Computed values

Task: estimate the vdW-DF2 result for BaCu3InS4 (Ama2, No. 40).
Answer: median energy of the optical transitions 4.599 eV

Task: estimate the GGA-PBEsol result for CdZnSSe (P63mc) (on the lattice of MgZnSSe).
Answer: calculated band gap 1.26 eV
In experiments on Cd0.5Zn0.5S0.5Se0.5 (wurtzite, P63mc), the band gap is 2.45 eV (film, 300 K, optical transmission).